{"compound": "trigonal Zn₃In₂S₆", "space_group": "P3m1", "system": "+3.6% biaxial strain in the (0001) plane", "expt.": "unstrained Zn3In2S6 (P3m1): volume 22.29 Å³/atom (diffraction)", "method": "PBE+D3(BJ)", "volume per atom [Å3/atom]": 22.1}
{"compound": "cubic Pb₂V₂O₇", "space_group": "Fd-3m", "expt.": "Pb2V2O7 (P21/c): volume 14.86 Å³/atom (diffraction)", "method": "PET-MAD-S 1.6 (machine-learned potential)", "volume per atom [Å3/atom]": 12.2}
{"compound": "CuAu-ordered Ga2SbAs", "space_group": "P-4m2", "method": "PET-OMAD-S+D3(BJ) (machine-learned potential)", "volume per atom [Å3/atom]": 24.7}
{"compound": "Ta2O5", "space_group": "Pmmn", "expt.": "Ta2O5 (Pmmm): volume 12.73 Å³/atom (diffraction)", "method": "LDA", "volume per atom [Å3/atom]": 13.3}
{"compound": "tetragonal Fe₃Co₂Ni", "space_group": "P4/mmm", "system": "-1.2% biaxial strain in the (001) plane", "method": "PET-OMat-S (machine-learned potential)", "volume per atom [Å3/atom]": 11.4}
{"compound": "trigonal SrCeO₃", "space_group": "P3m1", "system": "-2% biaxial strain in the (0001) plane", "method": "MACE-MPA-0 (machine-learned potential)", "volume per atom [Å3/atom]": 15.4}
{"compound": "rhombohedral Co₄Al₃Si", "space_group": "R3", "system": "+0.8% biaxial strain in the (0001) plane", "method": "PBEsol", "remark": "doubtful", "volume per atom [Å3/atom]": 11.5}
{"compound": "trigonal ordered W₀.₅Mo₀.₅SSe", "space_group": "P3m1", "method": "GFN1-xTB (tight binding)", "volume per atom [Å3/atom]": 18.3}
{"compound": "rhombohedral Al₂RuFeO₆", "space_group": "R3", "system": "+1.5% biaxial strain in the (0001) plane", "method": "PET-OMat-S (machine-learned potential)", "volume per atom [Å3/atom]": 10.0}
{"compound": "monoclinic Ca₂VPtO₆", "space_group": "C2/m", "method": "PBE", "volume per atom [Å3/atom]": 11.4}
{"compound": "rhombohedral Cu₂Zn₃O₅", "space_group": "R3m", "method": "PBE", "volume per atom [Å3/atom]": 12.1}
{"compound": "alpha-Ga₄GeO₈", "expt.": "volume 10.84 Å³/atom (diffraction)", "method": "GFN1-xTB (tight binding)", "volume per atom [Å3/atom]": 11.5}